First-principles data

In the lab, SnO (P4/nmm) shows a bulk modulus of 35 GPa.
Q: What does optB88-vdW give for alpha-SnO (P4/nmm)?
A: The bulk elastic modulus is 38 GPa.

As measured, In0.5Ga0.5P (alloy, F-43m) has a band gap of 1.9 eV (298 K, direct, disordered, lattice-matched to GaAs, spectroscopic ellipsometry).
Task: estimate the GW (G0W0@PBE) result for trigonal ordered In₀.₅Ga₀.₅P (P3m1, trigonal).
Answer: theoretical min. direct gap 1.380 eV

Q: What does SevenNet-0 (machine-learned potential) give for hcp cobalt metal (+1.2% isotropic strain within the (0001) plane) (remark: without LO-TO splitting)?
A: The highest phonon wavenumber at q = 0 (without LO–TO splitting) is 265 cm⁻¹.

Task: estimate the SCAN result for rhombohedral PbGa intermetallic (R-3m, rhombohedral).
Answer: formation energy from the elements 0.18 eV per atom

Q: What does rev-vdW-DF2 give for monoclinic InGe₂TaTe₈ (Cm, monoclinic) (uniaxial strain ∥ [010]: +1.5%)?
A: The N(E) within ~0.4 eV of E_F is 0.355 states/eV per atom, the strain energy is 0.828 meV per atom and the axial stress under uniaxial loading (tensile positive) is 0.776 GPa.

Task: estimate the DFT (PBE) result for tetragonal ordered CdSe₀.₅S₀.₅ (P-4m2, tetragonal) (uniaxial strain ∥ [100]: +1%).
Answer: m_h* (harmonic average over directions) 0.222 m_e

In the lab, unstrained CsBr (CsCl structure, Pm-3m) shows a Debye temperature of 136.8 K (293 K, from elastic constants, Hill average of single-crystal constants). In the lab, unstrained CsBr (CsCl type, Pm-3m) shows a longitudinal speed of sound of 2.491 km/s (single crystal, 286 K, Hill average of single-crystal constants, ultrasonic pulse) and a transverse speed of sound of 1.408 km/s (single crystal, 298 K, Hill average of single-crystal constants, ultrasonic pulse). In the lab, unstrained CsBr (phase not stated) shows a Poisson's ratio of 0.256 (polycrystal, 80 K, Hill average computed from single-crystal elastic constants).
Q: What does DFT (PBEsol) give for CsBr (Pm-3m) (on the lattice of TlBr)?
A: The c44 is 33.72 GPa, the Voigt-Reuss-Hill Poisson ratio ν_VRH is 0.303, the polycrystalline longitudinal sound velocity is 3.709 km/s, the v_t (polycrystal) is 1.973 km/s and the Debye temperature derived from elastic moduli is 211.6 K.

Task: estimate the SevenNet-0 (machine-learned potential) result for TiAgAl2 (P4/mmm).
Answer: bulk elastic modulus 88 GPa

Task: estimate the DFT (r2SCAN) result for hexagonal potassium manganese cobalt fluoride (K₃MnCo₂F₉) (P6₃/mmc, hexagonal).
Answer: net spin moment 0.73 μ_B/atom

Task: estimate the PBEsol+D3(BJ) result for trigonal ordered Hg₀.₂₅Zn₀.₇₅Te (P3m1, trigonal).
Answer: volume 28.3 Å³/atom

Q: What does DFT (PBEsol) give for rhombohedral barium iron titanium oxide (BaFe₂TiO₆) (R3, rhombohedral) (uniaxial strain ∥ [0001]: +1%)?
A: The theoretical min. direct gap is 0.693 eV.

Task: estimate the HSE06@PBE result for GeSi5N8 (Pm) (-1.5% uniaxial strain along [010]).
Answer: theoretical electronic band gap 5.54 eV

Q: What does DFT (PBE) give for cubic ruthenium silicide (RuSi₂) (Fm-3m, cubic) (cell parameters taken from CoSi₂)?
A: The N(E) within ~0.2 eV of E_F is 0.597 states/eV per atom and the average Fermi velocity is 6.551 10⁵ m/s.

Q: What does DFT (PBEsol) give for tetragonal ordered Zr₀.₅Ti₀.₅N (P4/mmm, tetragonal) (-2.4% isotropic strain within the (001) plane)?
A: The N(E) within ~0.2 eV of E_F is 0.392 states/eV per atom, the average Fermi velocity is 7.603 10⁵ m/s, the strain energy is 29.07 meV per atom and the ⟨σ_∥⟩ (tension positive) is -19.04 GPa.

Q: What does PET-OMat-S (machine-learned potential) give for Ti2Si3C5 (P3m1) (remark: without LO-TO splitting)?
A: The highest phonon wavenumber at q = 0 (without LO–TO splitting) is 820 cm⁻¹.

Task: estimate the DFT (PBEsol) result for trigonal TaSi₅C₅Sn (P3m1, trigonal).
Answer: volume 12.6 Å³/atom

Task: estimate the PET-OMat-S+D3(BJ) (machine-learned potential) result for HfPtSe4 (P2/m) (-2% biaxial strain in the (100) plane).
Answer: strain energy 6.100 meV per atom and ⟨σ_∥⟩ (tension positive) -2.152 GPa

Experiment gives ZrSe2 (P-3m1) a smallest direct gap of 1.61 eV.
Task: estimate the HSEsol result for ZrSe2 (P42/nmc).
Answer: theoretical min. direct gap 1.194 eV

Q: What does MACE-MPA-0 (machine-learned potential) give for Ga2AlSb3 (Imm2)?
A: The bulk elastic modulus is 51 GPa.

Task: estimate the PET-OMat-S (machine-learned potential) result for trigonal ordered HgS₀.₅Te₀.₃₇₅Se₀.₁₂₅ (P3m1, trigonal).
Answer: volume 31.1 Å³/atom

Task: estimate the PBE+D3(BJ) result for monoclinic ordered W₀.₅Mo₀.₅S₁.₇₅Se₀.₂₅ (Pm, monoclinic) (uniaxial strain ∥ [010]: -1%).
Answer: m_h* (harmonic average over directions) 0.734 m_e, strain energy 1.361 meV per atom and axial stress under uniaxial loading (tensile positive) -2.341 GPa

Task: estimate the PET-OMat-S (machine-learned potential) result for CoNiCu2 (Pmm2) (+1% uniaxial strain along [001]).
Answer: volume 11.3 Å³/atom

Q: What does DFT (PBE) give for hexagonal Nb₄Fe₅Co₃ intermetallic (P6₃/mmc, hexagonal)?
A: The lattice parameter a is 4.810 Å and the cell parameter along the c axis is 15.56 Å.

Experimentally, BaTiO3 (Pm-3m) has a band gap of 3.41 eV (thermal gap from high-temperature equilibrium conductivity (above 600 C), conductivity minimum vs PO2).
Q: What does GW (G0W0@PBE) give for cubic barium titanium oxide (Pm-3m, cubic)?
A: The theoretical electronic band gap is 3.06 eV.